At the DFT (LDA) level, a 2D form of SnAsSe3 shows a conduction band minimum below the vacuum level of 4.65 eV.
According to RPBE, MgZn3O4 in P3m1 (-2.4% biaxial strain in the (0001) plane) (remark: doubtful: the differences between the cells may be largely numerical noise or rounding) has a hole effective mass (harmonic mean over directions) of 0.866 m_e.
At the DFT-PBE level, BaCaV2O6 in P4/mmm (same cell size and shape as SrCaV2O6) shows an average nearest-neighbour interatomic distance of 2.053 Å and an average Ba-site bond length (12 nearest neighbors) of 2.767 Å.
At the PET-OMat-S (machine-learned potential) level, Li2MnN2 in P-3m1 (+0.75% [1-100] uniaxial strain) shows a softest optical mode frequency at q = 0 (negative if unstable) of 289.0 cm-1.
At the DFT-PBEsol level, cubic perovskite barium titanate shows an E_f of -3.26 eV/atom. In the lab, BaTiO3 (P4mm) shows a formation enthalpy of -1659.8 kJ/mol (298 K).
According to DFT (LDA), B2 CoFe in Pm-3m (+0.8% [001] uniaxial strain) has a density of states N(E) averaged over approximately E_F ± 0.2 eV of 0.940 states/eV per atom, an average Fermi velocity of 3.080 10⁵ m/s, a spin polarisation of the electronic states near the Fermi level of -64.92 %, a maximum local spin moment of 2.529 μB, an E(ε) − E(0) of 0.195 meV/atom and a uniaxial stress (tension positive) of 0.806 GPa. As measured, unstrained CoFe (CuZn type, Pm-3m) has an ordered moment of 3 μB (for Fe, ordered state).
At the DFT (LDA) level, carbon dioxide (CO2) in P6222 (at 6 GPa) (remark: doubtful) shows a conduction-band effective mass of 1.12 m_e.
According to MACE-MPA-0 (machine-learned potential), ScLuO3 in P-3m1 (remark: without LO-TO splitting) has a highest optical phonon frequency at Γ of 583 cm-1.
According to DFT-PBE, MoPtS4 in P2/m has a computed band gap of 0.00 eV.
According to PBE+D3(BJ), BaZrTe6 in Amm2 (ε_biax = -0.75% in the (001) plane) has an E(ε) − E(0) of 1.176 meV/atom and a mean biaxial stress (tension positive) of -1.014 GPa.
According to PET-MAD-S 1.6 (machine-learned potential), Ca3PI3 in Pm-3m has a bulk modulus B_0 of 33 GPa.
At the PW91 level, LaFe4Sb12 in Im-3 (ε_biax = +1.5% in the (111) plane) shows a computed band gap of 0.00 eV. When unstrained LaFe4Sb12 (Im-3) is measured, the band gap is 0 eV (a metal, no gap).
At the GW (G₀W₀@LDA) level, hexagonal boron nitride (ε_biax = +2% in the (0001) plane) shows a computed band gap of 4.73 eV. As measured, unstrained BN (hexagonal, P63/mmc) has a band gap of 6.4 eV (approximate).
According to DFT-PBEsol, HfGe2Si3N8 in Pm (remark: without LO-TO splitting) has a highest optical phonon frequency at Γ of 1054 cm-1.
At the DFT-PBE level, a 2D form of carbon (C) shows a softest optical mode frequency at q = 0 (negative if unstable) of 875.4 cm-1.
At the DFT-PBEsol level, rock-salt CdTe in Fm-3m shows a density of states N(E) averaged over approximately E_F ± 0.2 eV of 0.438 states/eV per atom, an average Fermi velocity of 5.802 10⁵ m/s, a G_H of 26.16 GPa, a Hill-averaged Young's modulus of 69.23 GPa, a ν (Hill average) of 0.323 and a polycrystalline longitudinal sound velocity of 3.656 km/s. Experimentally, CdTe (F-43m) has a shear modulus of 14 GPa (polycrystal, 298 K), a Young's modulus of 35.9 GPa (ceramic, 298 K, hot pressed) and a longitudinal speed of sound of 3.08 km/s. Experimentally, CdTe (zincblende, F-43m) has a Poisson's ratio of 0.41.
At the DFT-PBEsol level, HfZr2WC4 in Cm (-0.5% [001] uniaxial strain) shows a largest C–ligand distance in the first coordination shell of 2.331 Å and a mean transverse normal strain of 0.116 %.
At the DFT-PBE level, MgSn4O5 in R3m shows an atomic volume of 19.5 Å³ per atom.
At the DFT-PBE level, YLuAl2O6 in R3 shows an atomic volume of 10.4 Å³ per atom.
According to SevenNet-0 (machine-learned potential), AuIn2 in Fm-3m has an atomic volume of 25.0 Å³ per atom. When AuIn2 (Fm-3m) is measured, the volume is 22.91 Å³/atom (diffraction).
According to PET-MAD-S 1.6 (machine-learned potential), Sr3PbF8 in Cmmm has an atomic volume of 16.5 Å³ per atom.
At the DFT-PBE level, CaPbTi2O6 in P4mm shows a softest optical mode frequency at q = 0 (negative if unstable) of 47.78 cm-1, a ⟨ε_∞⟩ of 5.505, an isotropically averaged refractive index n(λ → ∞) of 2.346 and a birefringence (n_e − n_o) of -0.163.
At the MACE-MPA-0+D3(BJ) (machine-learned potential) level, Sc5InN6 in C2/m (ε_biax = +1.6% in the (001) plane) shows an E(ε) − E(0) of 7.515 meV/atom and a mean biaxial stress (tension positive) of 6.340 GPa.
At the DFT-PBE level, IrRu in R-3m shows a computed band gap of 0.00 eV.
According to GW (G₀W₀@PBE), SbB2N3 in P63/mcm has a computed band gap of 0.90 eV.
At the DFT-r2SCAN level, KAlZr2O6 in Amm2 shows an E_f of -3.09 eV/atom.
According to DFT (LDA), Ca4P2O in I4/mmm (+2.25% biaxial strain in the (110) plane) has an a-axis length of 4.431 Å, a cell parameter along the c axis of 15.06 Å, a density of 2.678 g/cm^3, an average nearest-neighbour interatomic distance of 2.516 Å, a distance from oxygen to the closest atom in its first coordination shell of 2.215 Å and a largest O–ligand distance in the first coordination shell of 2.215 Å. When unstrained Ca4P2O (I4/mmm) is measured, a = 4.497 Å.
At the SevenNet-l3i5 (machine-learned potential) level, KFeCr2O8 in C2/m (-2% biaxial strain in the (001) plane) shows an atomic volume of 15.9 Å³ per atom.
According to GW (G₀W₀@PBE), aluminum nitride (AlN) in Fm-3m (ε_biax = +1.6% in the (111) plane) has a computed band gap of 5.60 eV. Experimentally, unstrained AlN (wurtzite, P63mc) has a band gap of 6.2 eV (298 K).
At the RPBE level, RhCoAl2 in P4/mmm (+1.5% [100] uniaxial strain) shows a density of states N(E) averaged over approximately E_F ± 0.2 eV of 0.408 states/eV per atom, an average Fermi velocity of 3.591 10⁵ m/s, an E(ε) − E(0) of 2.420 meV/atom and a uniaxial stress (tension positive) of 3.924 GPa.
At the HSE06@PBE level, zirconium germanate (ZrGeO4) in I-4m2 (ε_biax = +3% in the (110) plane) shows a computed minimum direct energy gap of 4.559 eV.
According to HSE06@PBE, Al8P7As in Cm ((010) biaxial strain, ε_∥ = +2%, ε_⊥ = 0) has a computed band gap of 1.17 eV.